Simulation summary

compound, symmetry, system, functional, remark, result, experimental value
YNbO4, Cmmm, external pressure of 6 GPa, DFT (r2SCAN), -, distance from Nb to its farthest first-shell neighbor 2.039 Å; (V − V0)/V0 -3.074 %, -
K2V2O5F2, C2/c, -, PBE+U, -, maximum local spin moment 0.000 μ_B, -
TiSTe, -, "free-standing 2D crystal, under an in-plane biaxial strain of -1%", SevenNet-l3i5 (machine-learned potential), without LO-TO splitting, ω_max(Γ) 316 cm⁻¹, -
HfReS2Se2, P3m1, -, rev-vdW-DF2, -, density of states N(E) averaged over approximately EF ± 0.2 eV 0.528 states/eV per atom, -
Na3Y3Se5S, Cm, external pressure of 1 GPa, DFT-PBEsol, -, εs 13.6, -
Mg2SnGeO6, R3, -, DFT-PBEsol, -, εs 10.8, -
wurtzite BP, P63mc, uniaxially strained by -1.5% along [11-20], GFN1-xTB (tight binding), -, theoretical lowest direct bandgap 2.511 eV, "BP (F-43m): smallest direct gap 4.25 eV (film, photo- and electroreflectance)"
Fe2PtPd3Ni2, Amm2, uniaxially strained by +2.4% along [010], DFT-PBEsol, -, density of states N(E) averaged over approximately EF ± 0.2 eV 0.834 states/eV per atom; spin polarization P close to the Fermi level -60.65 %; maximum local spin moment 3.124 μ_B; energy relative to the unstrained structure 3.677 meV per atom; uniaxial normal stress (compression negative) 3.906 GPa, -
Ti2NiCu, P21/m, -, EAM (force field), -, VRH shear modulus G 36.54 GPa; Young's modulus (Voigt–Reuss–Hill average) 99.00 GPa, Ti2NiCu (amorphous): Young's modulus 93 GPa
K6Si2O7, P21/c, -, DFT (r2SCAN), -, shortest K–neighbor distance in the first coordination shell 2.627 Å; distance from K to its farthest first-shell neighbor 2.934 Å, -
2H-WSe2, -, -, optB88-vdW, -, theoretical band-gap energy 1.02 eV, "band gap 1.3 eV (2H, time-resolved ARPES)"
PtAl, R-3m, -, DFT-PBEsol, -, bulk elastic modulus 191 GPa, -
Ba2ZrTiO6, Pmm2, external pressure of 2 GPa, PET-OMat-S+D3(BJ) (machine-learned potential), -, average volume per atom 13.9 Å^3/atom, -
hexagonal WO3, P6/mmm, "uniaxial ε_[0001] = +1.6%, ε⊥ = 0", HSE06@PBE, -, theoretical band-gap energy 2.17 eV, "WO3 (P6/mmm): band gap 2.81 eV (nanostructure, UV-vis diffuse reflectance)"
ScVAs3I3, Pm, ε_biax = -2.4% in the (001) plane, PBE+D3(BJ), -, theoretical band-gap energy 0.00 eV, -
Ca3PbF8, Cmmm, -, DFT-PBE, doubtful, mh* (harmonic average over directions) 4.554 m₀, -
MgCd2Zn2Te5, Imm2, -, rSCAN, -, me* 0.12 m₀, -
Ga2AlNAs2, P3m1, "+1.5% biaxial strain in the (0001) plane, other dimensions held", DFT-PBEsol, -, density of states N(E) averaged over approximately EF ± 0.2 eV 0.105 states/eV per atom, -
PbTiO3, R3m, -, DFT (LDA), -, average volume per atom 12.0 Å^3/atom, "PbTiO3 (P4mm): volume 12.66 Å³/atom (90 K, diffraction)"
Co2FeSi, Fm-3m, -, PW91, -, mean Fermi velocity ⟨vF⟩ 2.711 10⁵ m/s; maximum local spin moment 2.764 μ_B, "ordered moment 2.6 μB (L2_1 full Heusler, for Fe, 300 K, XMCD at L2)"
GaBP2, P-4m2, -, rSCAN, -, frequency of the lowest Γ-point optical mode (negative values denote imaginary frequencies) 165.0 cm⁻¹, -
CsPbBr2Cl, P4/mmm, ε_biax = +1% in the (110) plane, GW (G₀W₀@PBE), -, theoretical lowest direct bandgap 2.340 eV, "unstrained CsPbBr2Cl (alloy, Pnma): band gap 2.59 eV"
Pb2HfTiO6, R3m, -, MACE-MPA-0 (machine-learned potential), -, average volume per atom 13.7 Å^3/atom, -
ZrSSe, -, sheet, DFT-PBEsol, doubtful, IP 5.74 eV, -
VReO4, Cmcm, -, PBE+U, -, maximum local spin moment 1.820 μ_B, -
TiSnS4, Imma, external pressure of 2 GPa, DFT-PBEsol, -, distance from Sn to its farthest first-shell neighbor 2.584 Å; (V − V0)/V0 -4.193 %, -
CSi3, P3m1, -, DFT-PBEsol, -, density of states N(E) averaged over approximately EF ± 0.2 eV 0.151 states/eV per atom, -
InGaAl8As10, Cm, +2% biaxial strain in the (100) plane, DFT-PBE, -, a-axis lattice constant 21.05 Å; unit-cell parameter b 4.176 Å; lattice parameter c 11.77 Å; density 3.845 g/cc; ⟨dNN⟩ 2.499 Å; shortest As–neighbor distance in the first coordination shell 2.468 Å, -
KCdBi, P4/nmm, -, DFT (r2SCAN), without LO-TO splitting, ω_max(Γ) 130 cm⁻¹, -
HfWO4, Pmn21, ε_biax = +1.2% in the (001) plane, WC, -, "density of states N(E) averaged over approximately EF ± 0.4 eV 0.370 states/eV per atom; energy relative to the unstrained structure 2.559 meV per atom; average in-plane normal stress (+ tensile, − compressive) 2.844 GPa", -
In3Na5O4, Pmm2, -, MACE-MPA-0 (machine-learned potential), -, average volume per atom 18.3 Å^3/atom, -
4H-ZnS, P63mc, "-2.25% biaxial strain in the (0001) plane, other dimensions held", Stillinger-Weber (force field), -, "energy relative to the unstrained structure 14.36 meV per atom; average in-plane normal stress (+ tensile, − compressive) -6.182 GPa", -